Simulation summary

1. trigonal AsNaSeTe (space group P3m1): PET-OMAD-S+D3(BJ) (machine-learned potential) volume 31.6 Å³/atom
2. hexagonal cobalt monophosphide (space group P6$_{3}$/mmc): PET-OMat-S (machine-learned potential) volume 12.0 Å³/atom; vs experiment: CoP (Pnma): volume = 11.66 Å³/atom (diffraction)